First-principles data

* AgK5O2Te (P4/mmm): AM05 volume 30.2 A^3/atom
* chalcopyrite magnesium silicon arsenide: mBEEF calculated direct band gap 1.822 eV; vs experiment: optical gap 1.83 eV (at an unstated temperature)